First-principles data

Pd₇Se₂ in P2₁/c, No. 14, -3.6% biaxial strain in the (010) plane by PBEsol -> volume 15 Å³ per atom [lab value: unstrained Pd7Se2 (P21/c): volume = 15.45 Å³/atom (diffraction)]
Ta₃AlC₂ in P6₃/mmc, No. 194 by PBEsol -> volume 13 Å³ per atom [lab value: volume = 13.18 Å³/atom (293 K, diffraction)]